| Formula | Symmetry | measured | Functional | Result |
|---|---|---|---|---|
| cubic rubidium calcium fluoride | Pm-3m, No. 221 | volume = 17.56 Å³/atom (diffraction) | r2SCAN | average volume per atom 17.6 Å³/atom |
| tetragonal LaOs2SiP | I4mm, No. 107 | - | optB86b-vdW | net spin moment 0.00 μ_B/atom |
| YSbBr6 | P312 | - | r²SCAN+rVV10, calibrated | ¹²¹Sb Mössbauer isomer shift -9.74 mm/s |
| 2H-MoSe2 | P63/mmc | - | r²SCAN+rVV10 | lowest optic-mode frequency ω_opt,min 18 cm⁻¹; highest optical phonon frequency for q → 0 including the nonanalytic term 356 cm⁻¹ |
| hexagonal calcium diboride | P6/mmm, No. 191 | - | r²SCAN+rVV10 | E_f -0.23 eV atom⁻¹ |
| RbBrCl2 | Pnma | - | r²SCAN+rVV10 | net spin moment 0.00 μ_B/atom |
| orthorhombic AcSiH | Cmcm, No. 63 | - | r2SCAN | E_f -0.74 eV atom⁻¹ |
| orthorhombic RaAsS3 | Cmc2_1, No. 36 | - | r²SCAN+rVV10 | average volume per atom 27.2 Å³/atom |
| rhombohedral InGaTe2 | R3m, No. 160 | - | HSE06+D3 | calculated Eg^dir 0.87 eV; ρ 5.86 g/cm^3; E_hull (compound itself excluded from the hull) 24 meV per atom |
| orthorhombic CaBC5 | Amm2, No. 38 | - | PBEsol, harmonic | lowest Γ-point optical phonon frequency (PBEsol, negative if imaginary) 144 cm⁻¹; ω_max(Γ) (PBEsol, no NAC) 1397 cm⁻¹; lowest phonon frequency at cell-doubling q-points (PBEsol, negative if imaginary) -4 cm⁻¹; PBEsol highest phonon frequency ω_max 1397 cm⁻¹ |
| cubic Cs2TlBiCl6 | Fm-3m, No. 225 | - | DD-RSH-CAM with spin-orbit coupling | calculated minimum direct energy gap less the fundamental gap with the dielectric-dependent range-separated hybrid DD-RSH-CAM 0.00 eV |
| hexagonal TaSeS | P6_3/mmc, No. 194 | - | r2SCAN | average volume per atom 21.2 Å³/atom |